DFT results

* AgIn5S8 (P-42m): M05-2X theoretical band gap 4.0 eV [experimental value: AgIn5S8 (alloy, Fd-3m): band gap 1.84 eV (ellipsometry)]
* SrCu2Se2 (strontium copper selenide) (P-3m1): DFT-HSE06 theoretical band gap 1.7 eV